formula & space group & case & experiment & functional & remark & highest zone-center phonon [cm-1] \\
\hline
MnNiSrZn & #160 & - & - & MACE-MPA-0 (machine-learned potential) & without LO-TO splitting & 245 \\
Br$_6$Mo & #162 & P = 1.5 GPa & - & DFT-LDA & without LO-TO splitting & 241 \\
Cs3O4F & I4/mmm & - & - & r2SCAN meta-GGA & without LO-TO splitting & 1213 \\
tetragonal scheelite bismuth vanadate & - & -1.5% (110) biaxial strain & unstrained BiVO4 (C2/c): highest zone-centre phonon = 820 cm⁻¹ (powder, symmetric V-O stretching, Raman-active modes only, Raman spectroscopy) & r2SCAN meta-GGA & without LO-TO splitting & 831 \\
MgCd2S3 & P3m1 & -2% biaxial strain in the (0001) plane & - & r2SCAN meta-GGA & without LO-TO splitting & 387 \\
Sr2NbO4 & I4/mmm & at 10 GPa & - & r2SCAN meta-GGA & without LO-TO splitting & 718 \\
AuMgY$_2$ & #123 & - & - & DFT (PBEsol) & without LO-TO splitting & 228 \\
10H-silicon carbide & #156 & P = 16 GPa & SiC (3-layer polytype, F-43m) at ambient pressure: highest zone-centre phonon = 795 cm⁻¹ (Raman) & DFT (PBEsol) & without LO-TO splitting & 1008 \\
AgAl$_3$Ti$_2$ & #65 & (010) in-plane biaxial strain of +1.5%, no out-of-plane cell relaxation & - & r2SCAN meta-GGA & without LO-TO splitting & 322 \\
SrSn2Bi & P4/mmm & - & - & DFT (PBEsol) & without LO-TO splitting & 141 \\
BaMg$_5$P$_4$ & #164 & +1.5% [1$\bar{1}$00] uniaxial strain & - & r2SCAN meta-GGA & without LO-TO splitting & 358 \\
GaAl2P3 & Immm & - & - & DFT-LDA & without LO-TO splitting & 313 \\